First-principles data

Calculations on ScNi<sub>3</sub>B<sub>2</sub> (scandium nickel boride) [P6/mmm, No. 191] with r2SCAN yield a volume per atom of 10.3 Å3/atom. Calculations on gallium phosphide [P-6m2, No. 187] with optB88-vdW yield a volume per atom of 18.4 Å3/atom. When GaP (F-43m) is measured, the volume is 20.24 Å³/atom (diffraction). Calculations on KYRuH6 [F-43m] with r2SCAN yield a volume per atom of 10.7 Å3/atom. With HSE06, we obtain for the Ti-Au compound TiAu<sub>4</sub> [I4/m, No. 87] (under uniaxial strain of +1.5% in the [100] direction) a volume per atom of 16.9 Å3/atom. Calculations on Y3Ni2Au [P4/mmm] with HSE06 yield a volume per atom of 20.6 Å3/atom. With HSE06, we obtain for zirconium monoboride [Cmcm, No. 63] a volume per atom of 13.4 Å3/atom. Calculations on Ge<sub>4</sub>Mg<sub>2</sub>SSe<sub>3</sub>Te<sub>2</sub> [Cm, No. 8] with r2SCAN yield a volume per atom of 24.0 Å3/atom. Calculations on Au2P2Se3S [P1] with rVV10 yield a volume per atom of 24.1 Å3/atom.